Computed values

compound & space group & system & measured & method & remark & result \\
\hline
CdZn4O5 & R3m & +1% biaxial strain in the (0001) plane & - & r2SCAN meta-GGA & without LO-TO splitting & maximum zone-center phonon frequency (no LO-TO splitting) 576 cm^-1 \\
beta-CuAlO$_2$ & - & - & CuAlO2 (R-3m): electronic permittivity = 5.1 (single crystal, in the basal plane, fit to refractive-index dispersion from interference fringes) & DFT (PBEsol) & doubtful & one-third of the trace of the high-frequency dielectric tensor 4.829; mean long-wavelength refractive index 2.197 \\
RhNiAg$_4$ & No. 47 & keeping the RhPdAg$_4$ lattice & - & optB86b-vdW & doubtful & spin polarization around the Fermi energy -20.48 % \\
TaNb2W3 & Amm2 & - & - & DFT (PBEsol) & - & volume 16 Å³ per atom \\